First-principles data

| crystal | symmetry | case | theory | remark | result | experiment |
|---|---|---|---|---|---|---|
| SnHfO3 | P21/m | - | LDA | doubtful: it includes the strain energy of another functional's geometry | formation energy from the elements -3.0 eV per atom | - |
| antimony trifluoride | Cmcm | - | r2SCAN | doubtful: two programs disagree under PBEsol | atomic volume 15 A^3/atom | SbF3 (Ama2): volume 16.76 Å³/atom (diffraction) |
| Au2SiS3 | Cmc21 | - | r2SCAN | - | lowest ω_opt(Γ) (< 0 if imaginary) 34.49 cm⁻¹; average high-frequency dielectric constant 5.774; long-wavelength index of refraction (isotropic average) 2.403 | - |
| LaNiPdAs2 | F222 | - | PBEsol | - | atomic volume 18 A^3/atom | - |
| TaTiNb4Si4 | P4/m | +1% (001) biaxial strain, out-of-plane dimension fixed | r2SCAN | without LO-TO splitting | highest phonon wavenumber at q = 0 (without LO–TO splitting) 468 cm⁻¹ | - |
| Ca2BiSb2 | Immm | - | PBEsol | - | atomic volume 29 A^3/atom | - |
| Ni2Ge | Pmmn | - | HSE06 | - | density of states within about 0.2 eV of the Fermi energy 0.234 states/eV per atom | - |
| CdZrZn2 | P4/mmm | - | LDA | - | density of states within about 0.2 eV of the Fermi energy 0.459 states/eV per atom; average Fermi velocity 6.085 10⁵ m/s | - |
| Ba6SrCa2Zn3 | Cmm2 | biaxial ε∥ = +1.5%, (001) plane | HSE06 | doubtful | elastic strain energy 1.793 meV atom⁻¹ | - |
| Fr2AsCl5 | I4mm | - | PET-MAD-S 1.6 (machine-learned potential) | - | Hill-averaged shear modulus GH 10.22 GPa; polycrystalline Young's modulus (Hill) 25.01 GPa; elastic stiffness coefficient c11 25.87 GPa; elastic stiffness coefficient c12 15.72 GPa; elastic stiffness coefficient c13 7.37 GPa; elastic stiffness coefficient c33 24.40 GPa | - |
| w-indium nitride | - | -0.8% [11-20] uniaxial strain | r2SCAN | - | atomic volume 16 A^3/atom | unstrained InN (P63mc): volume 15.39 Å³/atom (diffraction) |
| δ-Pd2Al3 | P-3m1 | at 3 GPa | PBEsol | without LO-TO splitting | highest phonon wavenumber at q = 0 (without LO–TO splitting) 353 cm⁻¹ | - |
| MnFe2Zn4 | R-3m | - | PBEsol+DMFT | - | long-time d-shell moment in the paramagnet (maximum over sites) 3.049 Bohr magnetons; maximum equal-time d-shell moment 3.311 Bohr magnetons | - |
| MgAgZn2Se4 | I-42m | - | PET-OMAD-S (machine-learned potential) | - | formation energy from the elements -0.6 eV per atom | - |
| Au3NbSeTe3 | R3m | - | LDA | - | formation energy from the elements -0.3 eV per atom | - |
| MgCdSn2P4 | I-4 | - | PET-OMat-S+D3(BJ) (machine-learned potential) | - | Hill-averaged shear modulus GH 28.59 GPa; polycrystalline Young's modulus (Hill) 74.18 GPa; elastic stiffness coefficient c11 85.17 GPa; elastic stiffness coefficient c12 48.80 GPa; elastic stiffness coefficient c13 49.62 GPa; elastic stiffness coefficient c33 82.40 GPa | - |
| BaSnAs | P21/m | - | HSE06 | doubtful | density of states within about 0.2 eV of the Fermi energy 0.348 states/eV per atom | - |
| ordered Mg0.75Zn0.25Se | Amm2 | +2% (010) biaxial strain, out-of-plane dimension fixed | PBEsol | - | low-frequency dielectric constant 8 | - |
| Ca2In3GaTe8 | Pm | biaxial ε∥ = +2.4%, (010) plane | HSE06 | - | theoretical band gap 1.5 eV | - |
| NiCu3Al2 | Cmmm | - | r²SCAN+rVV10 | - | atomic volume 12 A^3/atom | - |
| MoZr2Se3Te3 | Cm | - | rVV10 | not the ground state | atomic volume 28 A^3/atom | - |
| hexagonal close-packed ruthenium | - | +1% [1-100] uniaxial strain | AM05 | - | density of states within about 0.2 eV of the Fermi energy 0.771 states/eV per atom; average Fermi velocity 6.696 10⁵ m/s; elastic strain energy 2.204 meV atom⁻¹; tension-positive uniaxial stress 5.418 GPa | - |
| YAgSSe | Cmm2 | - | PBEsol | - | conduction-band effective mass 0.33 m0 | - |
| Ta3Nb2Rh | P4/mmm | - | r²SCAN+SOC | - | atomic volume 17 A^3/atom | - |
| CsGeSbCl6 | P312 | cell parameters taken from CsGeSbBr6 | HSE06 | - | theoretical band gap 3.6 eV | - |
| HfZrMoTe6 | P3m1 | - | PBEsol+DMFT | - | long-time d-shell moment in the paramagnet (maximum over sites) 0.725 Bohr magnetons; maximum equal-time d-shell moment 2.032 Bohr magnetons; quasiparticle mass enhancement 1.297 | - |
| ordered Mg0.5Zn0.5Rh | Fm-3m | - | PBEsol | - | theoretical band gap 0.0 eV | - |
| ZnSc2ZrN4 | I-4 | - | HSE06 | - | lowest ω_opt(Γ) (< 0 if imaginary) 166.8 cm⁻¹ | - |
| Y2ZrRh3 | P-3m1 | - | r²SCAN+SOC | - | atomic volume 19 A^3/atom | - |
| fcc iridium | Fm-3m | - | r²SCAN+D3(BJ) | - | density of states within about 0.2 eV of the Fermi energy 0.875 states/eV per atom; average Fermi velocity 8.204 10⁵ m/s; direction-averaged Drude plasma frequency 10.88 eV; ⟨ρλ⟩ (orientational average) 3.716 10⁻¹⁶ Ω m² | Ir (Fm-3m): product of resistivity and mean free path 3.8 10⁻¹⁶ Ω m² (film, 295 K, by Fuchs' model, Fuchs-Sondheimer fit of resistivity against thickness) |
| GeSnTeSe | Cm | - | SevenNet-0 (machine-learned potential) | doubtful: it relaxed to a cell whose proportions differ from the given one's by over 8% | Hill-averaged shear modulus GH 5.82 GPa; polycrystalline Young's modulus (Hill) 15.97 GPa; highest Γ-point phonon frequency of the simulation cell 169.5 cm⁻¹; isotropic Poisson ratio (VRH) 0.372; isotropic aggregate VP 2.249 km/s; transverse elastic wave velocity in the polycrystal 1.016 km/s | - |
| La2Co2O3S2 | I4/mmm | - | optB88-vdW | not the ground state | total magnetic moment per atom 0.6 μ_B/atom | - |